Computed values

SCAN gives GaAl<sub>3</sub>N<sub>4</sub> in Cc a theoretical band gap of 4.09 eV. In experiments on GaAl3N4 (alloy, P63mc), the band gap is 5.2 eV (film, doped, 295 K, photoluminescence).

r2SCAN+rVV10 gives ZrGeTe in P4/nmm (+2.4% axial strain along [001] at fixed cross-section) a theoretical band gap of 0.00 eV. As measured, unstrained ZrGeTe (tetragonal ZrSiS-type (PbFCl-type), P4/nmm) has a band gap of 0 eV (metallic, no gap).